DFT results

r²SCAN predicts that molybdenum manganese boride (MoMn2B) (Cmcm, No. 63) has a K_0 of 179 GPa.

r²SCAN predicts that delta-Ga3Ni5 has a K_0 of 188 GPa.

r2SCAN+rVV10 predicts that SrCsPSeS3 (Pnma, No. 62) has a K_0 of 25 GPa.

r²SCAN predicts that thorium monotelluride (ThTe) (Pm-3m, No. 221) has a K_0 of 87 GPa. In the lab, it shows a bulk modulus of 102 GPa (high-pressure X-ray diffraction).

r²SCAN predicts that molybdenum iron boride (Mo2FeB2) (P4/mbm, No. 127) has a K_0 of 288 GPa.

r2SCAN+rVV10 predicts that Ba2NF (P-3m1, No. 164) has a K_0 of 54 GPa.

r²SCAN predicts that calcium magnesium fluoride (CaMg2F6) (P-31m, No. 162) has a K_0 of 82 GPa.

r²SCAN predicts that lutetium nickel boride (Lu2Ni3B6) (Cmmm, No. 65) has a K_0 of 205 GPa.

r²SCAN gives cesium scandium oxide (CsScO2) (P63/mmc, No. 194) a K_0 of 103 GPa.

r2SCAN+rVV10 predicts that BiMgO4B (Pnma, No. 62) has a K_0 of 71 GPa.

r²SCAN predicts that barium zincate (BaZnO2) (P3121, No. 152) has a K_0 of 93 GPa.

r²SCAN gives LiMgIn5 intermetallic (P4/mmm, No. 123) a K_0 of 38 GPa.